We ran EAM (force field) on Cu3Pd5 [#139] and found that its volume is 13.8 Å³/atom.
We ran PBEsol on AuAg2Cu3 [#42] and found that its volume is 15.3 Å³/atom.
We ran PBEsol on Ta2MoOs [Fm-3m] (+1.5% biaxial strain in the (001) plane) and found that its volume is 16.3 Å³/atom.
When B2NAs [#160] is calculated with GFN1-xTB (tight binding), the volume is 9.7 Å³/atom.
We ran rev-vdW-DF2 on orthorhombic palladium disulfide [#61] (-1% biaxial strain in the (001) plane) and found that its volume is 19.0 Å³/atom. Measurements on unstrained PdS2 (Pbca) find a volume of 18.99 Å³/atom (diffraction).
When Zn2HfSnO6 [P21/c] (-3% biaxial strain in the (010) plane) is calculated with PBEsol, the volume is 10.7 Å³/atom.
We ran r2SCAN on ordered Zr0.2Ti0.8N [#71] (+2% biaxial strain in the (001) plane) and found that its volume is 10.4 Å³/atom.
We ran PBE on europium(II) carbonate [#160] and found that its volume is 13.2 Å³/atom.
When hafnium carbide [#186] is calculated with revPBE, the volume is 16.1 Å³/atom.
We ran PBEsol on Ti2TaVSi4 [#47] and found that its volume is 14.1 Å³/atom.
We ran LDA on LiBSe2 [#156] (+1.5% biaxial strain in the (0001) plane) and found that its volume is 17.6 Å³/atom.
We ran PBEsol on phosphorus pentaselenide [#43] (+2.4% biaxial strain in the (100) plane) and found that its volume is 28.9 Å³/atom. Experiment gives unstrained P2Se5 (P21/c) a volume of 26.97 Å³/atom (295 K, diffraction).